[PBE] MgFe2O4 in #63 (remark: doubtful): lattice constant c = 9.840 Å
[PBEsol] BeCdNF in #156, at 5 GPa: lattice constant c = 5.326 Å, density = 4.886 g/cm³, mean distance to the nearest neighbour = 1.788 Å
[PBEsol] Li2MgPb in #194, -2.4% biaxial strain in the (10-10) plane: lattice constant c = 8.435 Å, density = 4.789 g/cm³, mean distance to the nearest neighbour = 2.791 Å, shortest distance from Pb to its first shell of neighbours = 2.779 Å, longest distance from Pb to its first shell of neighbours = 3.221 Å, strain normal to the (10-10) plane = 1.042 %
[PBE] ScNi5 in #191, +2.4% biaxial strain in the (10-10) plane: lattice constant c = 4.059 Å, density = 7.052 g/cm³, mean distance to the nearest neighbour = 2.439 Å, shortest distance from Ni to its first shell of neighbours = 2.357 Å, longest distance from Ni to its first shell of neighbours = 2.459 Å, strain normal to the (10-10) plane = -1.790 %; vs measured: unstrained ScNi5 (P6/mmm): a = 4.69, c = 3.887 Å (diffraction)
[r²SCAN] CuBiOTe in #129, +1% biaxial strain in the (100) plane: lattice constant c = 9.737 Å, density = 8.717 g/cm³, mean distance to the nearest neighbour = 2.501 Å, shortest distance from Te to its first shell of neighbours = 2.653 Å, longest distance from Te to its first shell of neighbours = 2.658 Å, strain normal to the (100) plane = -0.729 %; vs measured: unstrained CuBiOTe (P4/nmm): a = 4.042, c = 9.532 Å (powder XRD)
[PBEsol] KLaSn2O6 in P4/mmm, +0.8% biaxial strain in the (100) plane: lattice constant c = 8.241 Å, density = 6.268 g/cm³, mean distance to the nearest neighbour = 2.194 Å, shortest distance from La to its first shell of neighbours = 2.686 Å, longest distance from La to its first shell of neighbours = 2.867 Å, strain normal to the (100) plane = -0.452 %
[PBEsol] Na5NiSO2 in P4/mmm, -2% biaxial strain in the (100) plane: lattice constant c = 7.833 Å, density = 2.457 g/cm³, mean distance to the nearest neighbour = 2.162 Å, shortest distance from S to its first shell of neighbours = 2.955 Å, longest distance from S to its first shell of neighbours = 3.203 Å, strain normal to the (100) plane = 0.892 %; vs measured: unstrained Na5NiSO2 (P4/mmm): a = 4.582, c = 8.141 Å (diffraction)
[PBE] Cs2Zn2Cl3Br3 in P-6m2, +1.2% biaxial strain in the (10-10) plane: lattice constant c = 6.423 Å, density = 3.793 g/cm³, mean distance to the nearest neighbour = 2.807 Å, shortest distance from Zn to its first shell of neighbours = 2.497 Å, longest distance from Zn to its first shell of neighbours = 2.662 Å, strain normal to the (10-10) plane = -0.689 %
[PBEsol] HfZrN2 in #187, +1.5% biaxial strain in the (10-10) plane: lattice constant c = 5.494 Å, density = 10.46 g/cm³, mean distance to the nearest neighbour = 2.252 Å, shortest distance from Hf to its first shell of neighbours = 2.245 Å, longest distance from Hf to its first shell of neighbours = 2.276 Å, strain normal to the (10-10) plane = -0.818 %
[PBE] TaNb6C7 in R-3m, +3% uniaxial strain along [11-20]: lattice constant c = 53.96 Å, density = 8.525 g/cm³, mean distance to the nearest neighbour = 2.229 Å, shortest distance from Ta to its first shell of neighbours = 2.222 Å, longest distance from Ta to its first shell of neighbours = 2.253 Å, mean transverse strain = -0.707 %
[r²SCAN] CaAgAs in #194, +3% uniaxial strain along [11-20]: lattice constant c = 7.760 Å, density = 5.441 g/cm³, mean distance to the nearest neighbour = 2.777 Å, shortest distance from As to its first shell of neighbours = 2.585 Å, longest distance from As to its first shell of neighbours = 2.606 Å, mean transverse strain = -0.829 %
[PBEsol] CdHgTe2 in #115, -2% uniaxial strain along [100]: lattice constant c = 6.577 Å, density = 6.895 g/cm³, mean distance to the nearest neighbour = 2.809 Å, shortest distance from Hg to its first shell of neighbours = 2.815 Å, longest distance from Hg to its first shell of neighbours = 2.818 Å, mean transverse strain = 0.694 %
[PBEsol] GeSi4 in #160, -1% biaxial strain in the (10-10) plane: lattice constant c = 46.93 Å, density = 3.038 g/cm³, mean distance to the nearest neighbour = 2.345 Å, shortest distance from Ge to its first shell of neighbours = 2.369 Å, longest distance from Ge to its first shell of neighbours = 2.383 Å, strain normal to the (10-10) plane = 0.555 %
[PBEsol] NaGa4 in #139, -3.6% biaxial strain in the (001) plane (remark: doubtful): lattice constant c = 11.44 Å, mean distance to the nearest neighbour = 2.658 Å, longest distance from Na to its first shell of neighbours = 3.503 Å; vs measured: unstrained NaGa4 (I4/mmm): a = 4.226, c = 11.263 Å
[PBE] InGaNSb in #160, +2.4% biaxial strain in the (10-10) plane: lattice constant c = 20.52 Å, density = 5.779 g/cm³, mean distance to the nearest neighbour = 2.214 Å, shortest distance from N to its first shell of neighbours = 1.956 Å, longest distance from N to its first shell of neighbours = 1.956 Å, strain normal to the (10-10) plane = -2.449 %
[r²SCAN] CsPbBr2Cl in P4/mmm, +0.8% biaxial strain in the (100) plane: lattice constant c = 5.704 Å, density = 4.370 g/cm³, mean distance to the nearest neighbour = 3.159 Å, shortest distance from Cl to its first shell of neighbours = 2.852 Å, longest distance from Cl to its first shell of neighbours = 2.852 Å, strain normal to the (100) plane = -0.219 %